DFT results

1. BaSc2Sn3 (P6/mmm): DFT (r2SCAN) volume per atom 28.7 Å³/atom
2. Zn3Mn2V5 (P4/mmm): DFT (r2SCAN) volume per atom 13.8 Å³/atom
3. Re2Si (Pbam): DFT (r2SCAN) volume per atom 13.8 Å³/atom
4. Zn2FeV3O11 (P-1): r²SCAN+U volume per atom 12.2 Å³/atom
5. PdAc2SiO6 (P21/c): DFT (r2SCAN) volume per atom 15.2 Å³/atom
6. YSm2LiTe5 (C2/m): DFT (r2SCAN) volume per atom 33.5 Å³/atom
7. Ca3O12Se3 (P1): DFT (r2SCAN) volume per atom 15.4 Å³/atom
8. Ga4Ge3 (C2/m): DFT (r2SCAN) volume per atom 21.2 Å³/atom
9. TiHf2N4 (Pnma): DFT (r2SCAN) volume per atom 11.1 Å³/atom
10. CoInTeO5 (P21/c): r²SCAN+U+rVV10 volume per atom 13.4 Å³/atom
11. HfGe2N4 (P2/m): DFT (r2SCAN) volume per atom 12.2 Å³/atom
12. NiSrC (Cm): DFT (r2SCAN) volume per atom 17.5 Å³/atom
13. Co3VY (Pmmn): DFT (r2SCAN) volume per atom 15.4 Å³/atom
14. CoY2Se2F4 (P2/m): r²SCAN+rVV10 volume per atom 15.9 Å³/atom
15. AlGaBN3 (P21): DFT (r2SCAN) volume per atom 9.9 Å³/atom
16. SnAlCuF7 (P212121): r²SCAN+rVV10 volume per atom 13.3 Å³/atom
17. HfSr3O5 (Pmc21): DFT (r2SCAN) volume per atom 16.0 Å³/atom
18. CrTe (P4/nmm): r²SCAN+rVV10 volume per atom 26.0 Å³/atom [measured: CrTe (P63/mmc): volume = 21.31 Å³/atom (diffraction)]
19. SrMgPF (Cmcm): DFT (r2SCAN) volume per atom 22.9 Å³/atom
20. Hf5B2 (Cmmm): DFT (r2SCAN) volume per atom 17.1 Å³/atom
21. Zn3Pt3Rh2 (Pmmm): DFT (r2SCAN) volume per atom 14.2 Å³/atom
22. Se2S (C2): r²SCAN+rVV10 volume per atom 26.1 Å³/atom
23. TaMgSbO6 (P-31m): r²SCAN+rVV10 volume per atom 11.5 Å³/atom
24. ThN (Pm-3m): DFT (r2SCAN) volume per atom 15.4 Å³/atom [measured: ThN (Fm-3m): volume = 17.01 Å³/atom (diffraction)]